First-principles data

Q: What does DFT-HSE06 give for monoclinic indium aluminum telluride InAlTe3 (Cc)?
A: The lattice constant a is 7.468 Å, the lattice parameter b is 13.20 Å, the unit cell dimension c is 7.380 Å, the mass per unit volume is 4.989 g/cm3, the mean NN distance is 2.632 Å and the β angle of the conventional unit cell is 106.2 degrees.

Task: estimate the DFT-r2SCAN result for ZnV2O6 (Amm2) (at 8 GPa).
Answer: lattice constant a 5.049 Å, lattice parameter b 5.347 Å, unit cell dimension c 8.925 Å, mass per unit volume 3.628 g/cm3, mean NN distance 1.728 Å and shortest bond length from V to its first coordination sphere 1.573 Å
Measurements on ZnV2O6 (C2) at ambient pressure find a density of 4350 kg/m³.

Task: estimate the r2SCAN+D3(BJ) result for SiTe2 (Ibam) (-0.75% biaxial strain in the (001) plane).
Answer: lattice constant a 6.723 Å, lattice parameter b 9.483 Å, unit cell dimension c 6.438 Å, mass per unit volume 4.585 g/cm3, mean NN distance 2.522 Å and shortest bond length from Si to its first coordination sphere 2.522 Å
In experiments on unstrained SiTe2 (phase not stated), the density is 4.39 g/cm³.

Q: What does DFT-r2SCAN give for A15 Nb3Si (Pm-3n)?
A: The lattice constant a is 5.098 Å, the mass per unit volume is 7.689 g/cm3, the mean NN distance is 2.624 Å and the mean separation ⟨d⟩ between niobium and its 14 closest neighbors is 2.963 Å.
Measurements on Nb3Si (Pm-3n) find a = 5.091 Å (X-ray diffraction). Measurements on Nb3Si (Ti3P type, P42/n) find a density of 7.53 g/cm³.

Task: estimate the DFT-r2SCAN result for Ta2NbSi (Ama2) (+1% biaxial strain in the (010) plane).
Answer: lattice constant a 5.195 Å, lattice parameter b 7.112 Å, unit cell dimension c 7.252 Å, mass per unit volume 11.97 g/cm3, mean NN distance 2.604 Å and shortest bond length from Nb to its first coordination sphere 2.495 Å

Task: estimate the r2SCAN+rVV10 result for SnCdTe2 (P3m1) (+3% biaxial strain in the (0001) plane).
Answer: lattice constant a 4.619 Å, unit cell dimension c 16.34 Å, mass per unit volume 5.349 g/cm3, mean NN distance 2.866 Å, shortest bond length from Te to its first coordination sphere 2.746 Å and maximum distance from Te to its first-shell neighbors 3.014 Å

Task: estimate the DFT-r2SCAN result for tetragonal GeSe2 (I-42d) ((110) plane strained biaxially by -1.5%).
Answer: lattice constant a 5.962 Å, unit cell dimension c 9.387 Å, mass per unit volume 4.592 g/cm3, mean NN distance 2.367 Å, shortest bond length from Ge to its first coordination sphere 2.367 Å and maximum distance from Ge to its first-shell neighbors 2.369 Å
Experimentally, unstrained GeSe2 (I-42d) has a = 5.731, c = 9.691 Å (powder X-ray diffraction). Experimentally, unstrained GeSe2 (layered, α-GeS2 type, P21/c) has a density of 4.39 g/cm³.

Q: What does r2SCAN+D3(BJ) give for Hf2ZrSeTe5 (P3m1)?
A: The lattice constant a is 3.936 Å, the unit cell dimension c is 20.04 Å, the mass per unit volume is 7.199 g/cm3, the mean NN distance is 2.841 Å, the shortest bond length from Se to its first coordination sphere is 2.685 Å and the maximum distance from Se to its first-shell neighbors is 2.685 Å.

Task: estimate the DFT-r2SCAN result for Cu3N (Pm-3m).
Answer: lattice constant a 3.787 Å, mass per unit volume 6.255 g/cm3 and mean NN distance 1.894 Å
Measurements on Cu3N (Pm-3m) find a = 3.807 Å (ReO3 type) and a density of 5.84 g/cm³ (D0_9).

Task: estimate the DFT-r2SCAN result for Pt4Si3Ge (Pm) (-2% uniaxial strain along [001]).
Answer: lattice constant a 5.689 Å, lattice parameter b 3.662 Å, unit cell dimension c 5.888 Å, mass per unit volume 12.69 g/cm3, mean NN distance 2.422 Å and shortest bond length from Pt to its first coordination sphere 2.398 Å

Task: estimate the DFT-r2SCAN result for wurtzite-derived ZnSiN2.
Answer: lattice constant a 5.235 Å, lattice parameter b 6.253 Å, unit cell dimension c 5.022 Å, mass per unit volume 4.908 g/cm3, mean NN distance 1.812 Å and shortest bond length from Zn to its first coordination sphere 2.029 Å
Measurements on it find a = 5.246, b = 6.28, c = 5.022 Å (powder XRD, on the paper's own axes).

Task: estimate the DFT-r2SCAN result for CsO3Cl (R3m).
Answer: lattice constant a 6.416 Å, unit cell dimension c 8.175 Å, mass per unit volume 3.698 g/cm3 and mean NN distance 1.838 Å
In experiments on CsO3Cl (R3m), a = 6.424, c = 8.254 Å (298 K, diffraction) and the density is 3.57 g/cm³ (hexagonal, 298 K).

Task: estimate the DFT-r2SCAN result for rhombohedral scandium aluminum nitride ScAlN2 (R-3m) (at 10 GPa).
Answer: lattice constant a 3.000 Å, unit cell dimension c 14.58 Å, mass per unit volume 4.380 g/cm3, mean NN distance 2.088 Å, shortest bond length from N to its first coordination sphere 2.057 Å and maximum distance from N to its first-shell neighbors 2.178 Å

Q: What does DFT-PBEsol give for tetragonal barium copper antimonide BaCu2Sb2 (P4/nmm)?
A: The lattice constant a is 4.629 Å, the unit cell dimension c is 10.59 Å, the mass per unit volume is 7.436 g/cm3 and the mean NN distance is 2.798 Å.

Task: estimate the DFT-HSE06 result for Cu2SiS3 (Imm2) (-0.75% biaxial strain in the (010) plane).
Answer: lattice constant a 3.595 Å, lattice parameter b 11.05 Å, unit cell dimension c 5.325 Å, mass per unit volume 3.945 g/cm3, mean NN distance 2.180 Å and shortest bond length from Si to its first coordination sphere 2.084 Å
In the lab, unstrained Cu2SiS3 (wurtzite, P63mc) shows a density of 3.81 g/cm³ (high-temperature modification).

Q: What does DFT-r2SCAN give for orthorhombic intermetallic Ag4Al3 (Immm) ((001) plane strained biaxially by -1%)?
A: The lattice constant a is 2.945 Å, the lattice parameter b is 3.881 Å, the unit cell dimension c is 19.80 Å, the mass per unit volume is 7.517 g/cm3, the mean NN distance is 2.765 Å and the shortest bond length from Ag to its first coordination sphere is 2.735 Å.